Calculated properties

Within optB86b-vdW, PtBi [Pmma] is found to have a volume of 23.0 Å3/atom. In the lab, PtBi (P63/mmc) shows a volume of 22.13 Å³/atom (diffraction). Within DFT-HSE06, Ru4GeSi5 [Pca2_1] is found to have a calculated lowest direct bandgap of 1.06 eV, a calculated band gap with SOC of 1.05 eV, a theoretical density of 7.46 g/cm³ and an energy relative to competing phases of 16 meV atom⁻¹.